First-principles data

- (GaxRh1−x)2O3 (x = 0.25) in #167, statistically disordered mixed crystal: DFT-HSE06 theoretical band gap 2.92 eV
- (InxLu1−x)2O3 (x = 0.375) in #206, statistically disordered mixed crystal: DFT-HSE06 theoretical band gap 4.11 eV
- AlxGa1−xP (x = 0.108) in #216, statistically disordered mixed crystal: DFT-HSE06 theoretical band gap 2.28 eV
- G-type La2Si2O7: DFT-r2SCAN theoretical band gap 5.54 eV
- Zn0.622Sn0.378S in F-43m, random alloy: DFT-HSE06 (remark: The cell didn't keep the structure that is given, since its atoms moved up to 2.1 Å from their sites, the atoms of one kind of site moved 0.29 Å together and it was strained by 4%, so its values are those of a distorted form) theoretical band gap 1.88 eV
- MoxCr1−xTe2 (x = 0.875) in #194, statistically disordered mixed crystal: DFT-HSE06 theoretical band gap 0.65 eV
- NixMn1−xO (x = 0.75) in #225, statistically disordered mixed crystal: DFT-HSE06 theoretical band gap 3.04 eV
- (GaxRh1−x)2O3 (x = 0.75) in #167, statistically disordered mixed crystal: DFT-HSE06 theoretical band gap 3.50 eV
- ZnS0.933O0.067 in P63mc, random alloy: DFT-HSE06 theoretical band gap 2.99 eV
- MoSTe in #194, statistically disordered mixed crystal: DFT-HSE06 theoretical band gap 1.33 eV
- Ta1.25Nb0.75O5 in C2/c, random alloy: DFT-HSE06 theoretical band gap 4.37 eV
- GdxBi1−xVO4 (x = 0.5) in #141, statistically disordered mixed crystal: DFT-HSE06 theoretical band gap 4.18 eV [experiment: undoped Gd0.5Bi0.5VO4 (alloy, I41/amd): band gap = 2.6 eV (diffuse reflectance)]